## BiLiO3 (R-3, #148)
DFT-LDA results
E_f: -1.4 eV atom⁻¹

## AlAuGa2P4 (Pm, #6)
DFT-LDA results
DOS within ~0.2 eV of E_F: 0.313 states/eV per atom

## AlAsGaSb (R3m, #160)
GGA-PBEsol results
a-axis length: 4.189 angstrom
c: 20.52 angstrom
mass density: 4.688 g/cm^3
average distance from each atom to its closest neighbor: 2.516 angstrom
shortest bond length from Sb to its first coordination sphere: 2.611 angstrom
largest Sb–ligand distance in the first coordination shell: 2.644 angstrom

## ReO3-type O3W
PET-OMat-S (machine-learned potential) results
atomic volume: 14 Å3/atom
measured: O3W (P21/c): volume 13.24 Å³/atom (diffraction)

## O6Pb2TiZr (Cm, #8)
BLYP results
atomic volume: 15 Å3/atom

## GeSi5N8 (R-3m), +2.4% biaxial strain in the (0001) plane
HSE06@PBE results
theoretical minimum direct energy gap: 3.254 eV

## ordered Sc0.5In0.5N (C2/m, #12), +4.5% biaxial strain parallel to (001)
GGA-PBEsol results
m_e*: 0.15 m₀

## LuNbO6Sr2 (P4/mmm, #123)
DFT-LDA results
E_f: -3.4 eV atom⁻¹

## GaNaSeTe, sheet, same cell size and shape as InGaSeTe
r2SCAN meta-GGA results
DOS within ~0.2 eV of E_F: 1.038 states/eV per atom

## Fe5O8Zn (F-43m, #216), uniaxially strained by -0.5% along [111]
GGA-PBEsol results
remark: not the ground state
atomic volume: 9 Å3/atom

## Bi2BrClO4Sr2 (Amm2, #38), -2.25% equibiaxial strain in (001), other strain components zero
GGA-PBE results
harmonic mean of the directional hole effective masses: 2.485 m₀
energy difference ΔE with respect to the unstrained lattice: 9.993 meV/atom
avg. in-plane stress (+ = tension): -3.250 GPa

## Ta4C3Si (P63/mmc)
r2SCAN+SOC results
DOS within ~0.4 eV of E_F: 0.344 states/eV per atom